Compound & Symmetry & Case & Method & Remark & Result & measured \\
\hline
manganese mononitride & No. 87 & (110) slab, 15.8 Å film & HSE12 & doubtful & theoretical smallest direct gap 0.466 eV & - \\
SnNiAuIn & No. 12 & (010) slab, 6.2 Å film & r2SCAN & - & density of states within about 0.2 eV of the Fermi level 0.486 states/eV per atom & - \\
ZnAg$_{6}$Ca$_{2}$ & No. 164 & Cu incorporated on the Ag sublattice (CuAg), 1 in 18 & r2SCAN+rVV10 & - & density of states within about 0.4 eV of the Fermi level 0.346 states/eV per atom & - \\
Ga$_{6}$PAs$_{5}$ & No. 5 & neutral Cu in an interstitial position (Cu$_{i}$), 36-atom cell & r2SCAN & - & largest shift of a host atom 0.084 Å & - \\
Cu2GeS2Te & Imm2 & (100) surface, 7.8 Å film & r2SCAN & - & electron affinity 4.58 eV & - \\
zirconium titanate & No. 12 & (001) slab, 7.2 Å film & rigid-ion Morse (force field) & - & surface energy 2.60 J/m2 & - \\
TiMgLi$_{2}$O$_{4}$ & No. 119 & - & PBEsol & - & theoretical smallest direct gap 1.927 eV & - \\
Y$_{4}$As$_{3}$Sb & No. 65 & neutral Y-site vacancy (VY) (next to 5 As and 1 Sb), 32-atom cell & optB88-vdW & - & density of states within about 0.4 eV of the Fermi level 0.316 states/eV per atom & - \\
Pt$_{2}$TiHfSe$_{8}$ & - & Al incorporated on the Pt sublattice (AlPt) (site 1 of 2) in a sheet, 1 in 4 & LDA & - & theoretical widest gap near the Fermi level 0.454 eV; theoretical gap between filled and empty levels 0.000 eV & - \\
GaZn$_{2}$Sc$_{3}$ & No. 164 & neutral Zn-site vacancy (VZn), 36-atom cell & HSE06 & - & density of states within about 0.4 eV of the Fermi level 0.531 states/eV per atom & - \\
GaCuBr$_{4}$ & No. 82 & neutral Ga-site vacancy (VGa), 30-atom cell, from the pure elements & r2SCAN & - & formation energy 4.42 eV & - \\
AlIn$_{7}$Ba$_{2}$ & No. 21 & Hg incorporated on the In sublattice (HgIn) (site 1 of 5), 1 in 21 & HSE06 & - & density of states within about 0.4 eV of the Fermi level 0.253 states/eV per atom & - \\
In$_{2}$LiSr$_{3}$ & No. 10 & - & rev-vdW-DF2 & - & density of states within about 0.4 eV of the Fermi level 0.749 states/eV per atom & - \\
AlTi$_{2}$HfN & No. 63 & - & r2SCAN & - & lattice constant a 3.125 Å; lattice constant b 10.78 Å; lattice constant c 8.757 Å & - \\
CuScGe & No. 189 & (10$\bar{1}$0) slab, 5.6 Å film & vdW-DF & doubtful: it includes the strain energy of another functional's geometry & surface energy 1.64 J/m2 & - \\
MoWS$_{2}$Se$_{2}$ & No. 10 & - & HSE06+D3 & - & theoretical band gap 1.37 eV & MoWS2Se2 (alloy, P63/mmc): optical gap = 1.74 eV (nanostructure, UV-Vis absorbance) \\
HfZrS2Te2 & - & Ti substituting for Hf in a sheet, 1 in 6 & r2SCAN & - & lattice constant a 3.799 Å; lattice constant b 6.589 Å; height between the outermost atoms 3.757 Å; mean distance from the doped site to its 2 nearest neighbours 2.460 Å; change in area per atom -0.838 % & - \\
GaHg$_{2}$V & No. 123 & - & PET-OMat-S (machine-learned potential) & - & shear modulus (Hill average) 23.03 GPa; Young's modulus (Hill average) 60.97 GPa; elastic constant C11 91.70 GPa; elastic constant C12 60.73 GPa; elastic constant C13 36.89 GPa; elastic constant C33 76.17 GPa & - \\
PdPtSc$_{2}$ & No. 225 & (110) slab, 9.2 Å film & HSE06 & - & theoretical band gap 0.00 eV & - \\
InSnTe & R-3m & sheet, 1 layer & HSE06+D3(BJ) & - & ionization potential 5.05 eV & - \\
Ru2NiAl2 & I4mm & neutral Al-on-Ru antisite (next to 8 Al, 1 Ni and 5 Ru), 25-atom cell & r2SCAN & - & mean outward shift of the defect site's first shell of neighbours 0.034 Å; largest shift of a host atom 0.166 Å & - \\
ULi$_{2}$F$_{8}$ & No. 139 & - & HISS & - & theoretical band gap 5.73 eV & - \\
MnAlSi & P4/nmm & (001) surface, 22.8 Å film & PBEsol+DMFT & - & theoretical band gap 0.00 eV & - \\
Cu$_{2}$Sr$_{3}$Ba & No. 12 & (110) slab, 12.5 Å film & HSE06 & - & density of states within about 0.2 eV of the Fermi level 0.704 states/eV per atom & - \\